r2SCAN meta-GGA predicts that Zr4Mn3Rh [P4/mmm] (remark: doubtful: two programs disagree under PBEsol) has an optical constant n at 589 nm of 2.374 and an extinction coefficient at 589 nm of 2.565. SevenNet-l3i5 (machine-learned potential) predicts that CuPtCo2O4 [P2/c] (2/2 superlattice) has a mean atomic volume of 11.0 Å³/atom. r2SCAN meta-GGA gives CV2 [P-3m1] a calculated energy band gap of 0.00 eV. Measurements on VC0.5 (alloy, orthorhombic, Pbcn) find a band gap of 0 eV (a metal, no gap). HSEsol gives a sheet of SiP (bilayer, 0° twist, P atop P) a calculated direct gap E_g,dir of 2.710 eV. r2SCAN meta-GGA gives ordered K0.5Na0.5NbO3 [Pmma] (2/2 superlattice) (remark: doubtful) a harmonic mean of the directional hole effective masses of 1.529 m_e. Stillinger-Weber (force field) predicts that CdHgSe2 [P-4m2] (3 + 3 superlattice) has a mean atomic volume of 27.9 Å³/atom. r2SCAN+rVV10 gives Sn2Bi2Te3Se3 [P-1] (2 + 2 superlattice) a D(E) averaged from about 0.4 eV below to about 0.4 eV above E_F of 0.358 states/eV per atom. PET-OMat-S (machine-learned potential) gives Ti6NiPt [Pm-3] (1/1 superlattice) a formation enthalpy of -0.42 eV atom⁻¹. MS-B86bl predicts that VAgAu [C2/m] (2/2 superlattice) has a calculated energy band gap of 0.00 eV. r2SCAN meta-GGA predicts that WNiRh [C2/m] (2/2 superlattice) has a mean atomic volume of 13.4 Å³/atom. DFT (PBEsol) gives BaPdRuGe2 [I-4m2] a reflectance at 589 nm of 49.21 %, an optical constant n at 589 nm of 2.930, an extinction coefficient at 589 nm of 2.762, an optical constant n at 193 nm of 1.784 and an extinction coefficient at 193 nm of 1.675. r2SCAN meta-GGA predicts that MoNi3Pd4 [P-4m2] has a formation enthalpy of 0.06 eV atom⁻¹. HSE06 hybrid DFT predicts that Ba2Mg4CoPt [Amm2] (1/1 superlattice) has a calculated energy band gap of 0.00 eV. PET-OMat-S (machine-learned potential) gives TiFe2Al [P4/mmm] a mean atomic volume of 12.4 Å³/atom. PBEsol+D3 gives Ga2SnBi2 [I4/mmm] a reflectance at 589 nm of 84.06 %, an optical constant n at 589 nm of 1.911, an extinction coefficient at 589 nm of 6.282, an optical constant n at 193 nm of 0.349 and an extinction coefficient at 193 nm of 2.128. DFT (PBEsol) predicts that orthorhombic Ga2Se3 has a mean atomic volume of 24.4 Å³/atom. As measured, Ga2Se3 (Cc) has a volume of 24.56 Å³/atom (diffraction). r2SCAN meta-GGA predicts that ordered LaNiSn0.5Si0.5N [P2_1/m] (2/2 superlattice) has a crystallographic density D_x of 7.053 g/cm³, an average nearest-neighbor distance ⟨d_NN⟩ of 2.143 angstrom, an a-axis lattice constant of 7.770 angstrom, a cell length b of 3.954 angstrom, a lattice parameter c of 8.751 angstrom and a conventional-cell β of 93.33 deg. TM predicts that CoNi [P4/nmm] (4/4 superlattice) has a D(E) averaged from about 0.4 eV below to about 0.4 eV above E_F of 1.111 states/eV per atom, a spin polarization near the Fermi level of -70.83 % and a largest on-site spin moment of 1.725 μ_B. Measurements on CoNi (Fm-3m) find an ordered moment of 1.8 μB (for Co, neutron diffraction). r2SCAN meta-GGA predicts that Sr2CaNBi [P4/mmm] has an a-axis lattice constant of 5.227 angstrom, a lattice parameter c of 4.931 angstrom, a crystallographic density D_x of 5.403 g/cm³, an average nearest-neighbor distance ⟨d_NN⟩ of 2.750 angstrom and a mean nearest-neighbour (NN) distance of calcium for a coordination number of 2 of 2.465 angstrom. DFT-LDA gives Rb2MnCl4 [I4/mmm] (remark: not the ground state) a total magnetic moment per atom of 0.71 μB per atom. DFT-LDA gives 1T-PdSe2 [P-3m1] a D(E) averaged from about 0.4 eV below to about 0.4 eV above E_F of 0.400 states/eV per atom. vdW-DF-cx gives VPdAu [Pmmm] (1/1 superlattice) a calculated energy band gap of 0.00 eV. MS-PBEl gives CoPdPt6Si2Ge2 [Pm] (1 + 1 superlattice) (remark: doubtful: it includes the strain energy of another functional's geometry) a formation enthalpy of -0.48 eV atom⁻¹. SCAN predicts that YLuAg2Te4 [P-3m1] (1 + 1 superlattice) has a harmonic mean of the directional hole effective masses of 0.233 m_e.